Computed values

hexagonal barium titanium sulfide (BaTiS3) (P6_3/mmc) by DFT (LDA) => volume 21 Å3/atom [expt.: volume 22.92 Å³/atom (diffraction)]